First-principles data

Within revPBE, hafnium titanate (I4<sub>1</sub>/a, No. 88) is found to have a calculated band gap of 3.15 eV. Measurements on HfTiO4 (orthorhombic, Pbcn) find an optical gap of 3.42 eV (film, annealed, indirect allowed transition, XPS Hf:Ti 0.38:0.62, optical absorption). PbAl<sub>2</sub>TiO<sub>6</sub> (R32, No. 155) was studied in PBE, where its calculated band gap equals 0.88 eV. Within PBEsol, Ti<sub>4</sub>CN<sub>3</sub> (C2/m, No. 12) (+0.8% uniaxial strain along [100]) is found to have a calculated band gap of 0.00 eV. Within PBE, GeSi2 (I-4m2) (+2% uniaxial strain along [001]) is found to have a calculated band gap of 0.48 eV. Within PBEsol, GaAl<sub>2</sub>P<sub>3</sub> (Imm2, No. 44) is found to have a calculated band gap of 1.46 eV. Within PBE+D3(BJ), PbBi6Se10 (R-3m) is found to have a calculated band gap of 0.20 eV. Sr<sub>2</sub>TiPbO<sub>6</sub> (Amm2, No. 38) (at 9 GPa) was studied in HSEsol, where its calculated band gap equals 2.30 eV. PdCu<sub>4</sub>Al<sub>4</sub>Sn (Cm, No. 8) (+1.5% biaxial strain in the (001) plane, other dimensions held) was studied in PBEsol, where its calculated band gap equals 0.00 eV. Ta<sub>3</sub>CN<sub>2</sub> (C2/m, No. 12) was studied in optB88-vdW, where its calculated band gap equals 0.00 eV. Zn<sub>3</sub>O<sub>2</sub>S (Imm2, No. 44) (at 12 GPa) was studied in LDA, where its calculated band gap equals 1.08 eV. Within GW (G₀W₀@PBE), 2H-SiGe (-3% uniaxial strain along [11-20]) is found to have a calculated band gap of 0.57 eV. Measurements on Si0.5Ge0.5 (alloy, amorphous) find an optical gap of 1.43 eV (film, hydrogenated a-Si,Ge:H, about 50 at.% Ge, magnetron sputtered, Tauc plot). cubic antiperovskite Na<sub>3</sub>OCl was studied in PBE0, where its calculated band gap equals 4.44 eV. P2O3 (Pccn) was studied in PBE, where its calculated band gap equals 2.31 eV. Within PBE0, ScAgBr<sub>4</sub> (P2/m, No. 10) is found to have a calculated band gap of 3.34 eV. R8 tin was studied in revPBE+D3(BJ), where its calculated band gap equals 0.00 eV. Experiment gives Sn (Fd-3m) a band gap of 0 eV (at an unstated temperature). Within HSE06, Cd<sub>4</sub>Te<sub>3</sub>Se (P-43m, No. 215) (-1% biaxial strain in the (111) plane) is found to have a calculated band gap of 1.05 eV. Within HSE06@PBE, 2D layered cesium antimony iodide (+2.4% biaxial strain in the (0001) plane, other dimensions held) is found to have a calculated band gap of 2.11 eV. In experiments on unstrained Cs3Sb2I9 (layered perovskite, P-3m1), the band gap is 2.05 eV. silica (I4<sub>1</sub>/amd, No. 141) was studied in HSE06, where its calculated band gap equals 8.20 eV. As measured, SiO2 (phase not stated) has a band gap of 8.95 eV. Within HSEsol, MnMoN2 (P-6m2) (+1% biaxial strain in the (11-20) plane) is found to have a calculated band gap of 0.00 eV. K2Li8TaNbO10 (P1) (+1.6% biaxial strain in the (010) plane) was studied in optB88-vdW, where its calculated band gap equals 4.19 eV. Cu<sub>2</sub>TlTe<sub>2</sub> (I4/mmm, No. 139) (at 3 GPa) was studied in SCAN, where its calculated band gap equals 0.00 eV. Within HSE06@PBE, ZnSiSe3 (Cm) (at 2 GPa) is found to have a calculated band gap of 1.09 eV. Within r2SCAN+D3(BJ), SnSb<sub>7</sub> (R3m, No. 160) is found to have a calculated band gap of 0.00 eV. A two-dimensional crystal of Fe<sub>2</sub>SbPSe<sub>6</sub> (+3% biaxial strain in its plane) was studied in PBEsol, where its calculated band gap equals 0.00 eV. Mg<sub>2</sub>SnSiN<sub>4</sub> (I-4, No. 82) was studied in HSE06@PBE, where its calculated band gap equals 3.38 eV. rock-salt BaTe (Fm-3m) (-2.4% uniaxial strain along [001]) was studied in PBEsol0, where its calculated band gap equals 2.65 eV. Within PBE+D3(BJ), V<sub>2</sub>S<sub>2</sub>SeTe (P3m1, No. 156) is found to have a calculated band gap of 0.00 eV. MoGeSi (I4mm, No. 107) (+1.6% biaxial strain in the (001) plane) was studied in LDA, where its calculated band gap equals 0.00 eV. Within PBE, BaZnSe2 (P3m1) (at 2 GPa) is found to have a calculated band gap of 0.62 eV. Within r2SCAN, Pt<sub>3</sub>Cd<sub>3</sub>Ga<sub>2</sub> (Pmm2, No. 25) (at 16 GPa) is found to have a calculated band gap of 0.00 eV. Within PBEsol, Li<sub>2</sub>SnWO<sub>6</sub> (R3, No. 146) is found to have a calculated band gap of 2.78 eV. Nb<sub>5</sub>N<sub>6</sub> (P6<sub>3</sub>/mcm, No. 193) (-0.5% biaxial strain in the (10-10) plane) was studied in PBE, where its calculated band gap equals 0.00 eV.